hexagonal VMoN₂ (space group P6₃/mmc), neutral vacant vanadium site (Va_V), 32-atom simulation cell by r2SCAN (remark: doubtful) => cell spin magnetic moment 2.76 μ_B
orthorhombic NiPtGeSi (space group Pmn2₁), (100)-oriented surface, film 5.3 angstroms in thickness by PBE (remark: doubtful: it includes the strain energy of another functional's geometry) => specific surface energy 1.42 J/m²
cubic C (carbon) (space group Fd3̄m), (110)-oriented surface, hydrogen-terminated film, 6.3 Å thick by PBEsol => VBM depth below vacuum 3.30 eV
CoNiSi4 (space group Pmmn), (100) surface, 7.5 Å film by PBEsol => specific surface energy 1.77 J/m²
LaTaO4 (space group P2/c), (010) surface, 5.7 Å film by HSE06@PBE => electron affinity 1.56 eV
monoclinic Pb₆TeSe₂S₃ (space group C2/m) by PBEsol => average distance from Te to its 6 nearest neighbors 3.154 Å, average distance from Se to its 6 nearest neighbors 3.063 Å
Cs2LiSbI6 (space group Amm2) by PET-OMat-S (machine-learned potential) => highest Γ-point phonon frequency of the simulation cell 159.7 cm^-1
orthorhombic PbGa₂O₄ (space group Ama2) by r2SCAN => calculated electronic band gap 3.91 eV
zinc-blende aluminum arsenide, (110)-oriented surface, film 16.1 angstroms in thickness by PBE+D3 => VBM depth below vacuum 5.31 eV [measured: AlAs (F-43m): ionisation energy 6 eV]
HfWN2 (space group P-6m2) by BLYP => DOS near EF (about ±0.4 eV) 0.191 states/eV per atom
monoclinic ordered Bi₂S₁.₅Te₁.₅ (space group C2/m) by LDA (remark: doubtful: the gap is so narrow that the bands may be crossed or inverted) => calculated direct gap Eg,dir 0.119 eV [measured: Bi2S1.5Te1.5 (alloy, R-3m): band gap 0.2 eV (ARPES at 10-80 K)]
monoclinic ordered Hf₀.₅Ti₀.₅SSe (space group Pm), arsenic on the selenium site (AsSe) (next to 1 Hf and 2 Ti), on 1 of 8 sublattice sites by PBE+D3(BJ) => energy of substitution 1.73 eV
monoclinic ordered InTe₀.₅Se₀.₂₅S₀.₂₅ (space group Pm), ultrathin sheet, 1L by vdW-DF (remark: doubtful) => VBM depth below vacuum 5.15 eV
tetragonal Ti₂ReB₂ (space group P4/mbm) by PBEsol => DOS near EF (about ±0.4 eV) 0.295 states/eV per atom
trigonal Ta₆CN₂ (space group P312) by PBEsol => volume per atom 13.2 A^3/atom
rhombohedral AgAl₃ (space group R3̄m), (010)-oriented surface, film 5.8 angstroms in thickness by r2SCAN => calculated electronic band gap 0.00 eV